First-principles data

K3TeH (Pm-3m, no. 221), neutral K vacancy defect, 40-atom host supercell by PBEsol -> calculated largest spacing between adjacent energy levels near the Fermi level 3.101 eV, calculated E_LUMO − E_HOMO 0.000 eV
ordered HfS0.5Se1.25Te0.25 (Pm, no. 6), substitutional O on the Se site (site 5 of 5), 1 out of 10 by GW (G₀W₀@r2SCAN) -> calculated largest spacing between adjacent energy levels near the Fermi level 0.670 eV, calculated E_LUMO − E_HOMO 0.670 eV
Rb2FeI4 (P2_1, no. 4), neutral I vacancy defect (site 1 of 4), 28-atom host supercell by PBEsol0 (remark: doubtful) -> calculated largest spacing between adjacent energy levels near the Fermi level 1.220 eV
Fr2CdTe2 (Ibam, no. 72), substitutional Se on the Te site, 1 out of 12 by HSE06 -> calculated largest spacing between adjacent energy levels near the Fermi level 2.354 eV, calculated E_LUMO − E_HOMO 2.354 eV
zinc orthosilicate (I-42d, no. 122), substitutional Cr on the Zn site, 1 out of 12 by HSE06 -> calculated largest spacing between adjacent energy levels near the Fermi level 2.308 eV, calculated E_LUMO − E_HOMO 2.308 eV, total spin magnetic moment of the cell 4 Bohr magnetons, max. atomic spin moment ms 3.284 Bohr magnetons [lab value: undoped Zn2SiO4 (willemite, R-3): band gap 5.4 eV]
ordered AlP0.125As0.375Sb0.5 (R3m, no. 160) by B3PW91 -> calculated largest spacing between adjacent energy levels near the Fermi level 1.523 eV, calculated E_LUMO − E_HOMO 1.523 eV
SrBi2ZrO6 (R3), neutral Bi-on-Sr antisite, 40-atom cell by HSE06 -> calculated largest spacing between adjacent energy levels near the Fermi level 1.561 eV, calculated E_LUMO − E_HOMO 1.423 eV, total spin magnetic moment of the cell 1 Bohr magnetons, max. atomic spin moment ms 0.198 Bohr magnetons
Zr3GeO8 (I-42m, no. 121), neutral Li interstitial, 24-atom host supercell by HSE06 -> calculated largest spacing between adjacent energy levels near the Fermi level 4.982 eV, calculated E_LUMO − E_HOMO 0.345 eV, total spin magnetic moment of the cell 1 Bohr magnetons, max. atomic spin moment ms 0.272 Bohr magnetons
MgGa2Se2Te2 (P1, no. 1), neutral Te vacancy defect (site 2 of 2), 35-atom host supercell by r2SCAN -> calculated largest spacing between adjacent energy levels near the Fermi level 1.703 eV, calculated E_LUMO − E_HOMO 1.703 eV
Ti2Sn3S6Se4 (P3m1), neutral Se-on-S antisite (site 4 of 6), 45-atom cell by HSE06+D3(BJ) -> calculated largest spacing between adjacent energy levels near the Fermi level 0.775 eV, calculated E_LUMO − E_HOMO 0.775 eV
Sr11LuO24 (Amm2, no. 38) by HSE06 (remark: doubtful) -> calculated largest spacing between adjacent energy levels near the Fermi level 2.978 eV
ScSbSeTe2 (P1, no. 1), neutral Te-on-Sb antisite (site 2 of 3), 30-atom host supercell by HSE06+D3(BJ) -> calculated largest spacing between adjacent energy levels near the Fermi level 0.643 eV, calculated E_LUMO − E_HOMO 0.000 eV
ordered In0.25Ga0.75Te0.75Se0.25 (P3m1, no. 156), substitutional S on the Se site, 1 out of 4 by HSE06+D3(BJ) -> calculated largest spacing between adjacent energy levels near the Fermi level 1.180 eV, calculated E_LUMO − E_HOMO 1.180 eV
CsKCdSn (Amm2, no. 38) by HSE12 -> calculated largest spacing between adjacent energy levels near the Fermi level 0.613 eV, calculated E_LUMO − E_HOMO 0.613 eV
SrPbCdO2Cl2 (Cm, no. 8), substitutional Br on the Cl site (next to 2 Cd and 2 Sr), 1 out of 8 by HSE06 -> calculated largest spacing between adjacent energy levels near the Fermi level 4.042 eV, calculated E_LUMO − E_HOMO 4.042 eV
PtPdS4 (P2_1/c, no. 14) by HSE06 -> calculated largest spacing between adjacent energy levels near the Fermi level 1.323 eV, calculated E_LUMO − E_HOMO 1.323 eV
trirutile MgBi2O6, substitutional Co on the Bi site, 1 out of 8 by HSE06 -> calculated largest spacing between adjacent energy levels near the Fermi level 0.866 eV, calculated E_LUMO − E_HOMO 0.866 eV, total spin magnetic moment of the cell 2 Bohr magnetons, max. atomic spin moment ms 1.610 Bohr magnetons [lab value: undoped MgBi2O6 (trirutile, P42/mnm): band gap 1.66 eV (powder, UV-Vis diffuse reflectance)]
ordered Ga0.375Al0.625P0.125As0.875 (Pm, no. 6), neutral Ga self-interstitial, 32-atom host supercell by PBEsol -> calculated largest spacing between adjacent energy levels near the Fermi level 0.846 eV, calculated E_LUMO − E_HOMO 0.000 eV
Rb3Ag3SbSe8 (P1, no. 1), two dopants in close proximity by HSE12 -> calculated largest spacing between adjacent energy levels near the Fermi level 1.029 eV, calculated E_LUMO − E_HOMO 1.029 eV
theta-aluminum(III) oxide, substitutional Rh on the Al site (6-fold site), 1 out of 24 by DSH -> calculated largest spacing between adjacent energy levels near the Fermi level 7.579 eV, calculated E_LUMO − E_HOMO 7.579 eV [lab value: undoped Al2O3 (θ, C2/m): band gap 7.4 eV]
NaPdPS4 (Fmmm, no. 69), neutral P-on-S antisite, 28-atom host supercell by r2SCAN -> calculated largest spacing between adjacent energy levels near the Fermi level 0.633 eV, calculated E_LUMO − E_HOMO 0.633 eV
lithium hexachloroniobate (R-3, no. 148), substitutional W on the Nb site, 1 out of 4 by PBEsol -> calculated largest spacing between adjacent energy levels near the Fermi level 1.817 eV, calculated E_LUMO − E_HOMO 0.000 eV
SrAgVO4 (P21/m), Mg substituting for Ag, 1 in 4 by HSE06 (remark: doubtful: a missing or small moment may come from starting with too little spin, or none) -> calculated largest spacing between adjacent energy levels near the Fermi level 3.600 eV, calculated E_LUMO − E_HOMO 0.000 eV
Fr3K2AgSb2 (R-3m, no. 166), substitutional P on the Sb site, 1 out of 8 by HSE06 -> calculated largest spacing between adjacent energy levels near the Fermi level 1.270 eV, calculated E_LUMO − E_HOMO 1.270 eV